| Compound | Space group | System | Functional | Remark | Result | expt. |
|---|---|---|---|---|---|---|
| Ag2ZnSiO4 | I-4 | - | r2SCAN | - | cell volume per atom 12.9 Å^3/atom | Ag2ZnSiO4 (Pc): volume = 12.98 Å³/atom (diffraction) |
| Nb4Rh4Sn3Sb | P-43m | -0.5% biaxial strain in the (111) plane | r2SCAN | - | cell volume per atom 19.5 Å^3/atom | - |
| Hf3Zn2In | P4/mmm | +1% uniaxial strain along [001] | PBEsol | without LO-TO splitting | maximum zone-center phonon frequency (no LO-TO splitting) 187 cm^-1 | - |
| Cu4Ni2PtRh | Fmm2, no. 42 | - | PET-OMat-S (machine-learned potential) | - | heat of formation 0.00 eV per atom | - |
| ordered Mg0.5Cd0.5Sc4Zr | I4/mmm, no. 139 | (110)-plane biaxial strain: +1.6% | PET-OMat-S (machine-learned potential) | - | frequency of the lowest Γ-point optical mode (negative values denote imaginary frequencies) 64.41 cm^-1 | - |
| RhPtZnIn | Pmmm | - | MS0 | - | cell volume per atom 15.2 Å^3/atom | - |
| AgRuMo6 | Pm-3, no. 200 | - | PBEsol | - | Voigt-Reuss-Hill Poisson ratio ν_VRH 0.445 | - |
| InWO4 | Cmmm, no. 65 | (001)-plane biaxial strain: +2% | TPSS | - | cell volume per atom 12.7 Å^3/atom | - |
| LaCa4B3O10 | Cm, no. 8 | under an applied pressure of 5 GPa | MACE-MPA-0 (machine-learned potential) | - | cell volume per atom 12.6 Å^3/atom | LaCa4B3O10 (Cm) at ambient pressure: volume = 13.01 Å³/atom (diffraction) |
| ScBr2I | C2/m, no. 12 | - | LDA | - | cell volume per atom 30.9 Å^3/atom | - |
| Cd2MgS2Te | P3m1, no. 156 | under an applied pressure of 1.5 GPa | HISS | without LO-TO splitting | maximum zone-center phonon frequency (no LO-TO splitting) 323 cm^-1 | - |
| AlMo2TiN4 | P3m1, no. 156 | - | PET-OMAD-S (machine-learned potential) | - | G_VRH 58.65 GPa; Hill-averaged Young's modulus 161.8 GPa; elastic stiffness constant C11 269.6 GPa; elastic stiffness constant C12 165.1 GPa; elastic stiffness constant C13 192.0 GPa; elastic stiffness constant C33 446.6 GPa | - |
| Al4Fe3MnY2C2 | Fmmm, no. 69 | - | r2SCAN | - | calculated electronic band gap 0.00 eV | - |
| ordered Mg0.8Zn0.2O | R3m, no. 160 | - | SevenNet-l3i5 (machine-learned potential) | - | frequency of the lowest Γ-point optical mode (negative values denote imaginary frequencies) 72.47 cm^-1 | - |
| AlCd3ScO6 | R3m, no. 160 | under an applied pressure of 12 GPa | evGW@r²SCAN | - | calculated minimum direct energy gap 2.458 eV | - |
| SrLaKF6 | P3, no. 143 | - | HSE06 | - | elastic stiffness constant C33 111.4 GPa; elastic stiffness constant C44 28.46 GPa; Voigt-Reuss-Hill Poisson ratio ν_VRH 0.272; longitudinal acoustic velocity (polycrystalline average) 4.592 km/s; polycrystalline transverse sound velocity 2.569 km/s; elastic-constant Debye temperature TD 342.1 K | - |